Computed values

tetragonal thallium indium selenide in I4/mcm was studied in HSE06+D3, where its bulk modulus B0 equals 34 GPa.
Cs4 Ge1 P4 Se12 in Pca21 was studied in PBE (remark: it relaxed far from the starting structure), where its unit-cell parameter a equals 15.420 Å, its lattice constant b equals 7.792 Å and its c-axis lattice parameter equals 25.419 Å. Experiment gives Cs4 Ge1 P4 Se12 (Pca21) a = 14.327, b = 7.62, c = 24.63 Å (293 K, diffraction, on the paper's own axes).
perovskite lanthanum rhodium oxide was studied in RPBE, where its cell volume per atom equals 13.1 Å³/atom. As measured, it has a volume of 12.43 Å³/atom (294 K, diffraction).
Within LDA, Tb3Fe5O12 in Ia-3d is found to have a stiffness matrix element C33 of 275 GPa, a stiffness matrix element C44 of 71.3 GPa and a stiffness matrix element C66 of 71.3 GPa.
Within PBEsol, WCl4 in C2/m is found to have a formation energy from the elements of -0.93 eV/atom. Measurements on it find a formation enthalpy of -443.1 kJ/mol (298 K).
hexagonal cupric sulfide was studied in vdW-DF-cx, where its formation energy from the elements equals -0.22 eV/atom. In the lab, it shows a formation enthalpy of -53 kJ/mol (hexagonal).
Within BLYP, spinel zinc iron oxide in Fd-3m (remark: without LO-TO splitting) is found to have an ω_max(Γ) of 575 cm-1. As measured, it has a highest zone-centre phonon of 647 cm⁻¹ (spinel, 300 K, Raman spectroscopy).
WTe2 (tungsten(IV) telluride) in Pmn21 was studied in vdW-DF3-opt2, where its magnetization M equals 0.00 Bohr magnetons per atom.
zinc-blende aluminium nitride was studied in B3LYP, where its calculated energy band gap equals 5.25 eV. As measured, it has a band gap of 5.34 eV (zinc blende, indirect).
chalcopyrite copper indium ditelluride was studied in SCAN, where its aggregate shear modulus equals 22.2 GPa, its polycrystalline elastic modulus E equals 57.9 GPa, its isotropic transverse contraction ratio equals 0.303, its stiffness matrix element C11 equals 68.0 GPa, its stiffness matrix element C12 equals 40.1 GPa and its stiffness matrix element C13 equals 39.6 GPa. In the lab, it shows a Young's modulus of 64 GPa (chalcopyrite, ultrasound) and a Poisson's ratio of 0.313.
Cs5P5Se12 in P-4 was studied in revTPSS, where its formation energy from the elements equals -0.67 eV/atom.
hcp zinc metal was studied in r2SCAN, where its bulk modulus B0 equals 80 GPa. Experiment gives it a bulk modulus of 72 GPa (293 K).